Computed values

We ran DFT (PBE) on LaLuTa2O8 [C2] ((100) in-plane biaxial strain of -3.6%) and found that its electron band mass is 1.25 m0. When ScInN2 [C2/m] is calculated with DFT (r2SCAN), the a-axis lattice constant is 16.82 Å, the b-axis length is 3.248 Å, the cell parameter along the c axis is 5.619 Å, the crystal density is 6.441 g/cm^3, the average nearest-neighbor distance ⟨dNN⟩ is 2.275 Å and the conventional unit cell angle β is 108.9 degrees. When ZrSnO4 [C2] ((001) in-plane biaxial strain of +1.5%) is calculated with LAK (remark: doubtful), the harmonic average of the effective mass of holes over crystal directions is 3.432 m0. We ran DFT (PBE) on Ag6ZnIn [P4/mmm] ([100] axis strained uniaxially by -2.4%) and found that its near-Fermi-level density of states (DOS, window half-width ≈ 0.2 eV) is 0.294 states/eV per atom, its elastic strain energy is 1.317 meV atom⁻¹ and its axial stress under uniaxial loading (tensile positive) is -0.613 GPa. When IrLi3N [Pm-3m] is calculated with SevenNet-0 (machine-learned potential), the G_Hill is 18.97 GPa, the Hill Young's modulus EH is 48.56 GPa, the c11 is 98.81 GPa, the c12 is 5.76 GPa, the c44 is 9.34 GPa and the Poisson's ratio (Voigt–Reuss–Hill average) is 0.280. We ran DFT (LDA) on cubic BaTiO3 [Pm-3m] (-0.8% biaxial strain in the (001) plane) and found that its electron band mass is 0.53 m0. In the lab, unstrained BaTiO3 (P4mm) shows an electron mass of 6.5 m_e. We ran PET-MAD-S 1.6 (machine-learned potential) on Ca3BN2Br3 [R32] and found that its enthalpy of formation is -1.9 eV atom⁻¹. We ran PET-OMAD-S (machine-learned potential) on GeTaCSn [P3m1] (remark: without LO-TO splitting) and found that its ω_max(Γ) is 674 cm^-1. We ran mBJ+SOC on zincblende GaN (at a pressure of 4.5 GPa) and found that its calculated Eg (direct) is 2.851 eV. Experimentally, GaN (F-43m) at ambient pressure has a band gap of 3.28 eV. When CrAgSi [Pnma] is calculated with DFT (PBE), the net magnetic moment μ is 1.0 μ_B/atom. When Ag2S [Cmcm] ((001) in-plane biaxial strain of -2.4%) is calculated with PW91 (remark: doubtful: it relaxed to a cell whose proportions differ from the given one's by over 8%), the volume is 22 Å^3/atom. In the lab, unstrained Ag2S (P21/c) shows a volume of 18.95 Å³/atom (diffraction). When 6H-SiC [P63mc] (input structure in space group P63mc) is calculated with PBE+D3, the volume is 10 Å^3/atom. As measured, it has a volume of 10.36 Å³/atom (6-layer polytype, diffraction).